CdGa2SnAs4 (I-42m, no. 121) by HSE06 hybrid DFT -> calculated energy gap 0.55 eV
Mg2SiGePSb3 (P1) by DFT (PBEsol) (remark: doubtful) -> average high-frequency dielectric constant 13.99, mean long-wavelength refractive index 3.740
Ga4GeP2Se (I-42m, no. 121) by HSE06 hybrid DFT -> calculated energy gap 1.66 eV
FeGe (Pm-3m, no. 221) by OFR2 -> mean atomic volume 11.6 Å^3/atom; vs measured: FeGe (P213): volume 12.89 Å³/atom (diffraction)
ordered Sn0.5Ge0.5S0.25Se0.75 (Pm, no. 6), (001)-plane biaxial strain: +1% by r2SCAN meta-GGA -> calculated energy gap 1.04 eV
KCuSe (P6_3/mmc, no. 194) by DFT (PBEsol) -> mean atomic volume 23.6 Å^3/atom; vs measured: volume 24.06 Å³/atom (diffraction)
Cs2RbMg3H9 (R-3m, no. 166) by r2SCAN+rVV10 -> mean atomic volume 15.8 Å^3/atom
MoNi (P4/mmm, no. 123) by r2SCAN+SOC -> density of states N(E) averaged over approximately E_F ± 0.2 eV 1.068 states/eV per atom
LiYTe2 (P3m1, no. 156) by LDA (VWN) -> calculated energy gap 1.13 eV
TaVWRu (P4mm), -1.5% uniaxial strain along [110] by r2SCAN meta-GGA -> mean atomic volume 15.1 Å^3/atom
CdZn6S7 (R3m), +1.8% shear strain between [11-20] and [0001] by HSE06 hybrid DFT (remark: without LO-TO splitting) -> top zone-centre optical mode 346 cm^-1
zinc-blende GaAs, [110], [001] shear strain component = +2.25% by DFT-LDA -> strain energy 2.007 meV per atom, stress in shear 1.278 GPa